Simulation summary

We ran SevenNet-0+D3(BJ) (machine-learned potential) on ordered Ga₀.₅Al₀.₅N [Pmn2₁] (+0.8% biaxial strain in the (001) plane) and found that its energy relative to the unstrained cell is 1.773 meV/atom and its mean in-plane stress, positive in tension is 3.227 GPa.
When CdAg₃ [I4/mmm] is calculated with PW91, the density of states within about 0.2 eV of the Fermi level is 0.271 states/eV per atom and the mean Fermi velocity is 13.97 10⁵ m/s.
We ran PET-OMat-S (machine-learned potential) on Mg₂PbBiBr₃ [P4/mmm] and found that its lowest optical phonon at the zone centre (negative if imaginary) is -127.2 cm⁻¹.
When Sn3Se2Te [P-3m1] (-0.75% biaxial strain in the (0001) plane) is calculated with GGA-PBEsol, the lattice constant a is 4.246 Å, the lattice constant c is 10.55 Å, the density is 6.465 g/cm³, the mean distance to the nearest neighbour is 2.996 Å, the shortest distance from Sn to its first shell of neighbours is 2.973 Å and the longest distance from Sn to its first shell of neighbours is 3.109 Å.
When Li₂BiNbO₆ [R3] is calculated with PET-MAD-S 1.6 (machine-learned potential), the shear modulus (Hill average) is 83.19 GPa, the Young's modulus (Hill average) is 203.7 GPa, the elastic constant C11 is 219.4 GPa, the elastic constant C12 is 56.00 GPa, the elastic constant C13 is 81.71 GPa and the elastic constant C33 is 236.0 GPa.
We ran GGA-PBE on Cu [Fm-3m] and found that its volume is 12 Å³/atom. As measured, it has a volume of 11.83 Å³/atom (diffraction).
We ran r²SCAN on WPdGe [P4/nmm] and found that its volume is 16 Å³/atom.
When a sheet of WSSe (-0.5% biaxial strain in its plane) is calculated with MACE-MPA-0+D3(BJ) (machine-learned potential), the energy relative to the unstrained cell is 0.673 meV/atom and the mean in-plane stress, positive in tension is -0.739 N/m.
When tetragonal K2SnCl6 [P4/mnc] (+3% uniaxial strain along [001], other dimensions held) is calculated with LDA, the electron effective mass is 0.59 m_e.
When CdSnCl₄ [C2/m] is calculated with rev-vdW-DF2, the formation energy is -1.2 eV/atom.
When Cs4AlNbBr12 [R-3m] is calculated with SevenNet-l3i5 (machine-learned potential), the lowest optical phonon at the zone centre (negative if imaginary) is 14.08 cm⁻¹.
When Ru₂NiSi₆ [Immm] is calculated with MACE-MPA-0 (machine-learned potential), the lowest optical phonon at the zone centre (negative if imaginary) is 84.88 cm⁻¹.